We ran DFT-PBEsol on Au3Ge (space group Fm-3m) (at 5 GPa) and found that its DOS near EF (about ±0.2 eV) is 0.175 states/eV per atom and its average band velocity magnitude at EF is 12.13 10⁵ m/s.

We ran WC on NiAs-type molybdenum mononitride (space group P6₃/mmc) and found that its DOS near EF (about ±0.2 eV) is 0.457 states/eV per atom and its average band velocity magnitude at EF is 7.060 10⁵ m/s.

We ran DFT (LDA) on a freestanding sheet of MoS₂ (moly disulfide) (biaxial strain ε∥ = +3%) and found that its calculated minimum direct energy gap is 1.520 eV.

We ran DFT-PBEsol on MgZn (space group Pm-3m) (at 5 GPa) and found that its DOS near EF (about ±0.2 eV) is 0.300 states/eV per atom and its average band velocity magnitude at EF is 12.74 10⁵ m/s.

We ran MACE-MPA-0 (machine-learned potential) on Ge1 O7 Si1 Y2 (space group Cm) and found that its formation energy per atom is -3.08 eV atom⁻¹.

We ran DFT-PBEsol on BiInO3 (space group R32) (+0.75% shear strain between [1-100] and [11-20]) and found that its mean NN distance is 2.223 Å, its minimum first-shell distance around Bi is 2.291 Å and its d_max from Bi to its first coordination shell is 2.474 Å.

We ran DFT-PBEsol on PdIr3GeSi3 (space group Pm) (on the lattice of PdNi3GeSi3) and found that its DOS near EF (about ±0.2 eV) is 0.298 states/eV per atom.

We ran SevenNet-0 (machine-learned potential) on ilmenite NaBiO3 (space group R-3) and found that its formation energy per atom is -1.21 eV atom⁻¹.

When SiC (carborundum) (space group P-6m2) (under uniaxial strain of -2% in the [1-100] direction) is calculated with r2SCAN+rVV10 (remark: without LO-TO splitting), the highest-frequency Γ mode without LO–TO splitting is 1051 cm^-1. In experiments on unstrained SiC (3-layer polytype, F-43m), the highest zone-centre phonon is 795 cm⁻¹ (Raman).

We ran MACE-MPA-0 (machine-learned potential) on B1 lithium chloride (remark: without LO-TO splitting) and found that its highest-frequency Γ mode without LO–TO splitting is 193 cm^-1. Measurements on LiCl (Fm-3m) find a highest zone-centre phonon of 201 cm⁻¹ (film, far-infrared transmission).

When WMo3N4 (space group C2/m) (-1.5% uniaxial strain along [010]) is calculated with DFT-r2SCAN, the cell parameter a is 12.45 Å, the cell parameter along the b axis is 2.811 Å, the unit-cell edge length c is 4.969 Å, the theoretical density is 10.98 g/cm³, the mean NN distance is 2.159 Å and the minimum first-shell distance around N is 2.149 Å.

When FeB-type hafnium monosilicide is calculated with DFT (LDA), the DOS near EF (about ±0.2 eV) is 0.234 states/eV per atom.

We ran DFT-PBE on Sc2PbSi (space group Pmn21) and found that its formation energy per atom is -0.47 eV atom⁻¹.

We ran GW (G₀W₀@PBE) on ordered W₀.₅Mo₀.₅Te₂ (space group Cm) (pressure: 1 GPa) and found that its calculated minimum direct energy gap is 1.202 eV.

When ZrGeO4 (space group Pmn21) (+3% biaxial strain in the (100) plane) is calculated with rigid-ion Morse (force field), the strain energy Es is 27.83 meV per atom and the average of the two in-plane principal stresses (tension taken as positive) is 12.74 GPa.

We ran LAK on Fe2CoNi (space group Pmmm) (+1% uniaxial strain along [010], other dimensions held) and found that its calculated band gap is 0.00 eV.

We ran rigid-ion Morse (force field) on BaTiO₃ (barium metatitanate) (space group Amm2) (biaxial ε∥ = -0.8%, (001) plane) (remark: doubtful) and found that its strain energy Es is 1.817 meV per atom and its average of the two in-plane principal stresses (tension taken as positive) is -2.878 GPa.

We ran CHGNet 0.3.0 (machine-learned potential) on Hf1 S1 Si1 (space group P4/nmm) (pressure: 6 GPa) and found that its softest optical mode frequency at q = 0 (negative if unstable) is 74.47 cm^-1.

We ran DFT-PBEsol on Ge4 Si1 Sn1 (space group Imm2) (biaxial ε∥ = +1%, (001) plane) and found that its average of the two in-plane principal stresses (tension taken as positive) is 1.071 GPa.

We ran rSCAN on FeB-type YNi (space group Pnma) (biaxial ε∥ = -0.8%, (001) plane) and found that its DOS near EF (about ±0.2 eV) is 0.695 states/eV per atom.

When ordered GaTe₀.₅Se₀.₅ (space group R3m) is calculated with r2SCAN+D3(BJ), the softest optical mode frequency at q = 0 (negative if unstable) is 57.23 cm^-1.

When Nb1 S4 W1 (space group P-6m2) (+1.12% shear deformation between [1-100] and [11-20]) is calculated with GFN1-xTB (tight binding), the DOS near EF (about ±0.2 eV) is 0.740 states/eV per atom, the strain energy Es is 0.362 meV per atom and the shear component of the stress tensor is 0.630 GPa.

We ran WC on Al2 Ga1 Sb3 (space group P3m1) and found that its calculated band gap is 0.45 eV.

We ran DFT-PBEsol on Sr2ZrRuO6 (space group C2/m) (remark: doubtful: it includes the strain energy of another functional's geometry) and found that its formation energy per atom is -2.78 eV atom⁻¹.